Computed values

At the r²SCAN level, Li2Cr2O7 (C2/c) shows a mass per unit volume of 2.68 g cm⁻³, an E_hull (compound itself excluded from the hull) of -8 meV/atom and an atomisation energy per atom of 4.70 eV atom⁻¹.

At the PET-MAD, in a cluster expansion on structures that the potential relaxed and DFT didn't level, ScHf3N4 (Pm-3m) (pair: Hf Sc) shows an antisite concentration at 1000 K from a cluster expansion fitted to a machine-learned potential of 75 % and a cluster-expansion ordering energy based on a machine-learned interatomic potential of 0.0 meV/atom.

According to r2SCAN's bands fitted to HSE06's (with spin-orbit coupling), Ce3Pt3Sb4 (I-43d) has an Eg of the adopted band structure in HSE06 with spin-orbit interaction of 0.54 eV.

According to HSE06, alpha-GaAgO2 has a calculated smallest direct gap of 3.45 eV, a calculated band gap with SOC of 2.02 eV, a mass per unit volume of 7.23 g cm⁻³ and an E_hull (compound itself excluded from the hull) of -36 meV/atom. In the lab, it shows an optical gap of 2.4 eV (powder, optical onset). In the lab, GaAgO2 (Pna21) shows a band gap of 2.19 eV (powder).

According to r²SCAN, hexagonal Mo4Zr9O3 (P63/mmc, No. 194) has a mass per unit volume of 7.55 g cm⁻³, an E_hull (compound itself excluded from the hull) of -3 meV/atom, an atomisation energy per atom of 6.32 eV atom⁻¹ and a density of states at the Fermi level of 0.62 per eV per atom.

According to r2SCAN+rVV10, PaN (Fm-3m) has a ratio of the second-largest to the largest principal plasma energy of 1, an integrated solar absorptance A_sol of an optically flat surface of 48 %, a daylight transmittance at a film thickness of 200 nm of 0.00 %, a plasmonic FOM (−Re ε/Im ε) at 555 nm of 0.43, a spectral reflectance at 555 nm of 51 % and a difference in reflectivity between polarization directions at a wavelength of 555 nm of 0 points.

At the r²SCAN level, monoclinic Cd3Te2Se (Cc, No. 9) shows a shear modulus of 14 GPa and an elastic modulus of 39 GPa.

According to r2SCAN+rVV10, rhombohedral AlYSe3 (R3m, No. 160) has a mass per unit volume of 4.44 g cm⁻³, an E_hull (compound itself excluded from the hull) of 62 meV/atom and an atomisation energy per atom of 4.77 eV atom⁻¹.

According to G0W0 from PBEsol, cubic PdBaGe (P213, No. 198) (start: PBEsol) has a G0W0/PBEsol hot-electron lifetime at 2 eV of 5.7 fs, an inelastic mean free path λ for electrons at 2 eV from one-shot GW with a PBEsol starting point of 1.9 nm, a G0W0/PBEsol hot-hole lifetime at 2 eV of 5.9 fs, a hot-hole inelastic scattering length at 2 eV by G0W0 starting from PBEsol of 1.0 nm and an inelastic mean free path λ for electrons at 5 eV from one-shot GW with a PBEsol starting point of 0.5 nm.

According to r²SCAN, Sr2Mn2O5 (Pbam) has a largest site-resolved magnetic moment of 3.06 μ_B, a Js of 0.00 T and an E(lowest non-FM order) − E(FM) of -82 meV per magnetic atom. As measured, it has an ordered moment of 3.44 μB (for Mn, 20 K, neutron powder diffraction).

According to r2SCAN+rVV10, YTaO4 (I41/amd) has an E_f of -3.45 eV atom⁻¹. As measured, YTaO4 (M' monoclinic, P2/c) has a formation enthalpy of -2067 kJ/mol (powder, 298 K, oxide melt solution calorimetry with literature oxide enthalpies).

According to r2SCAN+rVV10, a (130)-oriented orthorhombic Cs2TeS2 surface (Cmc21, No. 36) has a surface energy σ of 0.33 J m-2.

According to r2SCAN+rVV10, rutile (TiO2) has a shear modulus of 118 GPa and an elastic modulus of 305 GPa. Experimentally, it has a shear modulus of 111 GPa (rutile) and a Young's modulus of 283 GPa (rutile, ceramic).

At the anisotropic Eliashberg theory in r2SCAN level, Sr4Ga3Ge (Pmm2) shows an anisotropic Eliashberg Tc (r2SCAN, with any spin-orbit correction) of 1.2 K.

According to HSE06 with spin-orbit coupling, rhombohedral Ge4As2Te7 (R-3m, No. 166) has an E_inv (HSE06, negative for inverted bands) of 0.25 eV, an Eg (HSE06+SOC) of 0.25 eV and a topological bandgap Eg,topo (HSE06) of 0.00 eV.

According to r²SCAN, orthorhombic Ti2ScO5 (Cmcm, No. 63) has a calculated smallest direct gap of 0.10 eV.

At the r²SCAN level, a (011)-oriented orthorhombic Co6Fe5Si surface (Immm, No. 71) shows a work function Φ of 4.35 eV.

According to r²SCAN, tetragonal SnBaK2Te4 (I-42m, No. 121) has a net magnetization of 0.00 μB per atom.

At the HSE06+D3 level, ScInTe3 (R3m) (temperature: 300) shows a HSE06 lattice thermal conductivity κ_lat in the c direction at 300 K from the phonon Boltzmann equation of 2.18 W/(m·K).

At the Boltzmann equation in r2SCAN+rVV10 level, monoclinic AsSe2 (C2, No. 5) shows an off-diagonal fraction κOD/κL at 300 K (BTE, r2SCAN) of 10.93 %, a lattice thermal conductivity anisotropy ratio κ_max/κ_min at 300 K (BTE, r2SCAN) of 5.16, a lattice thermal conductivity along the least conductive direction at 300 K (dispersion-corrected r2SCAN) of 0.281 W/(m·K), a mode-averaged phonon linewidth normalized by frequency at 300 K in r2SCAN with van der Waals corrections of 2.3 % and a κl,avg (300 K, phonon BTE, r2SCAN) of 1.00 W/(m·K).

At the r2SCAN+rVV10 level, CoSbTe (P2/m) shows a mean atomic volume of 20.7 Å^3/atom.

At the HSE06 level, rhombohedral YBO3 (R-3c, No. 167) shows a calculated smallest direct gap of 7.06 eV, a mass per unit volume of 4.14 g cm⁻³ and an E_hull (compound itself excluded from the hull) of 35 meV/atom.

At the r2SCAN+rVV10 level, hexagonal ordered Ga0.75Al0.25Se (P63mc, No. 186) shows a bulk modulus of 32 GPa.

According to r²SCAN, Ti3P-type Nb3Si has a ratio of the second-largest to the largest principal plasma energy of 0.97, an integrated solar absorptance A_sol of an optically flat surface of 39 %, a daylight transmittance at a film thickness of 10 nm of 18 %, a plasmonic FOM (−Re ε/Im ε) at 633 nm of 0.00, a spectral reflectance at 633 nm of 58 % and a difference in reflectivity between polarization directions at a wavelength of 633 nm of 2 points.